Simulation summary

## Mn12Ge2SnSi in Fm-3
DFT (PBEsol) results
DOS within ~0.4 eV of E_F: 1.360 states/eV per atom
near-E_F spin polarization: 35.35 %
isotropic shear modulus μ (Hill approximation): 67.03 GPa
aggregate Young's modulus Y (VRH): 183.0 GPa
highest zone-center phonon frequency of the computed cell: 417.4 cm-1
largest local magnetic moment (spin contribution): 0.829 μB

## Zr2TiS4Se2 in Cm, isolated sheet, 2L
rVV10 results
remark: doubtful
conduction-band effective mass: 0.58 mₑ

## TaAl6, (101) film, about 8 Å thick ({771} on the underlying cubic axes), with Cu for the outermost Al
hybrid DFT (HSE06) results
calculated E_g: 0.0 eV

## Cd7Se5Te2 in I-4m2, neutral Cd_Te, supercell size: 28 atoms
r²SCAN+rVV10 results
remark: doubtful: the moment doesn't fit the electron count, so bands are partly filled on this k-mesh
net spin magnetic moment per cell: 0.790 μB
largest local magnetic moment (spin contribution): 0.092 μB

## Sr2CaPt4Ga3 in P-4m2, neutral V_Sr, supercell size: 30 atoms
DFT (r2SCAN) results
mean outward NN displacement Δr around the defect: 0.040 Å
maximum host-atom displacement Δr_max: 0.777 Å

## Heusler TaCo2Al, Si_Al, 1 out of 8
DFT (PBEsol) results
DOS within ~0.4 eV of E_F: 0.587 states/eV per atom
near-E_F spin polarization: -17.44 %
net spin magnetic moment per cell: 15.81 μB
largest local magnetic moment (spin contribution): 0.998 μB

## CaMg3Zn(010) surface in P21/m, slab thickness = 4.3 Å
BEEF-vdW results
vacuum work function: 3.3 eV

## geikielite (MgTiO3) in R-3
GW (G0W0@r²SCAN) results
calculated max. energy gap near E_F: 5.831 eV
calculated HOMO-LUMO energy gap ΔE_HL: 5.831 eV
observed: band gap = 3.7 eV (298 K)

## Sb6S4Te5 in Cm, isolated sheet, 1-layer-thick film
DFT (LDA) results
remark: doubtful
electron affinity: 4.6 eV

## Hf5Ga2Sb in Fmmm, As_Sb, 1 out of 4
hybrid DFT (HSE06) results
substitution energy: -0.5 eV

## RbTlS(110) surface in C2/m, slab thickness = 4.2 Å
HISS results
IP: 4.6 eV

## Sr9CaSi6 in C2/m, Sc_Sr (4-fold site), 1 out of 18
hybrid DFT (HSE06) results
DOS within ~0.4 eV of E_F: 0.177 states/eV per atom

## MoCoGe4 in Pmc21, neutral V_Mo, supercell size: 24 atoms
HSEsol results
DOS within ~0.4 eV of E_F: 0.296 states/eV per atom

## CaSc4Ni5(101) surface in P4/mmm, slab thickness = 12.4 Å
DFT (PBEsol) results
DOS within ~0.2 eV of E_F: 0.733 states/eV per atom

## FrAgF5(100) surface in C2/m, slab thickness = 8.9 Å
DFT (r2SCAN) results
mean NN distance: 2.128 Å
z_max − z_min of the slab's atomic positions: 7.066 Å
closest atom–atom distance: 1.907 Å

## L12 TiPd3 in Pm-3m
PBEsol+DMFT results
largest local d moment surviving at long times in the paramagnet: 0.208 μB
largest unscreened (instantaneous) d-shell local moment: 1.603 μB

## SnSi6C(010) surface in Cm, slab thickness = 5.5 Å
HSEsol results
calculated minimum vertical band gap: 0.441 eV

## TaNb3Mo4 in Pmmm, neutral V_Nb (site 1 of 2), supercell size: 32 atoms
r²SCAN+SOC results
DOS within ~0.4 eV of E_F: 0.766 states/eV per atom

## Ga2AlSb3(10-10) surface in P63mc, slab thickness = 7.5 Å
TM results
calculated E_g: 0.7 eV

## ScPtNiGa(11-20) surface in P-6m2, slab thickness = 4.1 Å
DFT (r2SCAN) results
surface energy: 1.6 J m-2

## Nb3WSe8 in Cm, isolated sheet, 2L
r²SCAN+D3(BJ) results
DOS within ~0.2 eV of E_F: 0.501 states/eV per atom

## Au2CuSn in R3m
PET-MAD-S 1.6 (machine-learned potential) results
isotropic shear modulus μ (Hill approximation): 10.20 GPa
aggregate Young's modulus Y (VRH): 29.46 GPa
elastic constant C11: 115.4 GPa
elastic constant C12: 85.18 GPa
elastic constant C13: 77.44 GPa
elastic constant C33: 92.20 GPa

## V4W3 in C2/m
WC results
DOS within ~0.4 eV of E_F: 0.993 states/eV per atom

## Fe5Ag2Pt2Ni in Pmm2
DFT (PBEsol) results
average volume per atom: 13 Å³/atom

## A15 V3Co, Mn_V, 1 out of 24
r²SCAN+rVV10 results
remark: doubtful
substitution energy: 0.2 eV

## SrCa2Au(110) surface in P4mm, slab thickness = 8.0 Å
DFT (r2SCAN) results
vacuum work function: 2.7 eV

## beta-ZnP2 in P21/c
DFT (PBEsol) results
formation enthalpy: -0.2 eV per atom
observed: ZnP2 (phase not stated): formation enthalpy = -24.3 kcal/mol (298 K)

## Mn2Co2SiGe in P-6m2
DFT (PBEsol) results
total magnetic moment per atom: 0.9 μB per atom

## CsLaSTe(11-20) surface in R3m, slab thickness = 11.2 Å
r²SCAN+SOC results
calculated minimum vertical band gap: 1.876 eV

## Hg3Zn5S5Se3 in P3m1, neutral Se interstitial, 48-atom cell, from the pure elements
DFT (PBEsol) results
energy of formation: 1.1 eV

## Ba2Cu2Cd2S5(100) surface in C2/m, slab thickness = 6.6 Å
optB88-vdW results
calculated minimum vertical band gap: 0.885 eV
observed: bulk Ba2Cu2Cd2S5 (C2/m): band gap = 2.21 eV (UV-vis diffuse reflectance)

## Nb3Ni2(110) surface in I4/mmm, slab thickness = 9.0 Å
hybrid DFT (HSE06) results
DOS within ~0.2 eV of E_F: 0.843 states/eV per atom